Calculated properties

Calculations on Ag3Ge [Pmmn, no. 59] with PET-MAD-S 1.6 (machine-learned potential) yield a shear modulus (Hill average) of 18.21 GPa, a Young's modulus (Hill average) of 51.36 GPa, a highest zone-centre vibration of the computed cell of 157.5 cm⁻¹, a Poisson's ratio (Hill average) of 0.410, a longitudinal speed of sound in a polycrystal of 3.543 km/s and a transverse speed of sound in a polycrystal of 1.385 km/s.
With DFT (r2SCAN), we obtain for Be2ZnCd2SSe4 [P1] (Cm order with 42% unlike pairs) a volume of 21.9 Å³/atom.
With hybrid DFT (HSE06), we obtain for TiBaAs2 [P63/mmc, no. 194] (remark: doubtful: it includes the strain energy of another functional's geometry) an energy of formation of -1.06 eV/atom.
Calculations on In2Sn2Te5 [P-3m1, no. 164] with rev-vdW-DF2 (remark: doubtful: two programs disagree under rev-vdW-DF2) yield a volume of 31.7 Å³/atom.
In the lab, ZnCdSe2 (alloy, F-43m) shows a band gap of 2.1 eV (experimental value quoted from Adachi's 2009 compilation). Calculations on ZnCdSe2 [P3m1, no. 156] with GW (G0W0@PBE) yield a computed smallest direct gap of 1.577 eV.
Calculations on BiSr2I [R-3m, no. 166] with TASK yield a hole mass (harmonic mean over directions) of 0.622 m_e.
With TM, we obtain for gold trichloride [P21/c, no. 14] (at 8 GPa) a computed smallest direct gap of 1.159 eV.
Calculations on Hg2NCl [P63/mmc, no. 194] with DFT (LDA) yield a computed band gap of 1.16 eV.
Calculations on InAg2NaCl6 [R3, no. 146] with DFT-PBEsol yield a computed band gap of 1.65 eV.
Calculations on GaHf4C2Te [P-6m2, no. 187] with PET-OMat-S (machine-learned potential) yield a shear modulus (Hill average) of 89.55 GPa, a Young's modulus (Hill average) of 219.9 GPa, an elastic constant C11 of 251.9 GPa, an elastic constant C12 of 71.67 GPa, an elastic constant C13 of 84.37 GPa and an elastic constant C33 of 227.5 GPa.
Calculations on Ag6SrSi2 [P4/mmm, no. 123] with DFT-PBEsol yield an energy of formation of -0.18 eV/atom.
Calculations on Fe5ZrNb4 [P4/mmm, no. 123] (at 6 GPa) with hybrid DFT (HSE06) (remark: doubtful) yield a volume of 15.3 Å³/atom.
With BEEF-vdW, we obtain for ZnLaSi2 [P21/m, no. 11] (+1.5% uniaxial strain along [100], other dimensions held) a density of states within about 0.2 eV of the Fermi level of 0.374 states/eV per atom, an energy relative to the unstrained cell of 1.314 meV/atom and a uniaxial stress, positive in tension of 1.466 GPa.
Calculations on a sheet of ZrSiTe (+3% uniaxial strain along a shortest lattice vector) with DFT (LDA) (remark: without LO-TO splitting) yield a top optical phonon of 337 cm-1.
With DFT-PBEsol, we obtain for CaSb4 [P21/c, no. 14] an elastic Debye temperature of 130.5 K.
Calculations on Li2PbSnS2Se2 [P2] (+0.75% biaxial strain in the (001) plane) with PET-OMat-S (machine-learned potential) yield a volume of 24.6 Å³/atom.
Calculations on barium aluminum tantalate [Fm-3m, no. 225] with hybrid DFT (HSE06) yield a computed smallest direct gap of 5.192 eV.
With DFT (LDA), we obtain for W2TaHfGe2 [P4mm, no. 99] a volume of 16.3 Å³/atom.
Calculations on SiGeC2 [P3m1] (at 8 GPa) with DFT-PBEsol yield a hole mass (harmonic mean over directions) of 0.589 m_e.
Calculations on GaTlCs2Cl6 [P4/mmm, no. 123] with DFT (r2SCAN) yield a density of 3.984 g/cm³, a mean distance to the nearest neighbour of 2.803 Å, a lattice constant a of 5.471 Å, a lattice constant c of 10.48 Å and a mean distance from the Ga site to its 6 nearest neighbours of 2.580 Å.
Calculations on SrTaH7 [P21/m] (at 9 GPa) with DFT (r2SCAN) yield a volume of 8.6 Å³/atom.
With revTPSS, we obtain for Ni5Ge2Si3 [P2/m] (at 4.5 GPa) a computed band gap of 0.00 eV.
Experiment gives unstrained FeSi2 (Cmce) a band gap of 0.88 eV (thermal gap extrapolated to 0 K, intrinsic range, resistivity vs temperature). Calculations on iron disilicide [Cmce, no. 64] (+3% biaxial strain in the (100) plane, other dimensions held) with PBEsol0 yield a computed band gap of 2.21 eV.
With DFT-PBEsol, we obtain for Rh2CrTe4 [C2/m, no. 12] (-1% biaxial strain in the (100) plane) a longest distance from Rh to its first shell of neighbours of 2.798 Å and a strain normal to the (100) plane of 1.034 %.
Calculations on Ni3Pd3Fe2 [Pm, no. 6] (+0.75% biaxial strain in the (001) plane) with LAK yield a net moment of 1.17 μB/atom.
Calculations on SnCr2NiO6 [R3, no. 146] (-0.75% biaxial strain in the (11-20) plane) with DFT (r2SCAN) yield a volume of 10.3 Å³/atom.
With GW (G0W0@PBE), we obtain for RbReO4 [I41/a] (+3% biaxial strain in the (100) plane, other dimensions held) a computed smallest direct gap of 7.345 eV.
In experiments on ZnMn (Pm-3m), the volume is 14.47 Å³/atom (diffraction). With MACE-MPA-0 (machine-learned potential), we obtain for ZnMn [P4/mmm, no. 123] a volume of 13.6 Å³/atom.
With hybrid DFT (HSE06), we obtain for Ga2PN [Amm2, no. 38] a computed band gap of 0.83 eV.
With hybrid DFT (HSE06), we obtain for wolframite indium tantalate [P2/c, no. 13] (+2% biaxial strain in the (010) plane, other dimensions held) a computed band gap of 4.99 eV.
Calculations on ScHfIrCo [F-43m] (-1% biaxial strain in the (110) plane) with MACE-MPA-0 (machine-learned potential) yield an energy relative to the unstrained cell of 2.585 meV/atom and a mean in-plane stress, positive in tension of -2.566 GPa.
With hybrid DFT (HSE06), we obtain for BeCaO2 [I-42d] a bulk modulus of 136 GPa.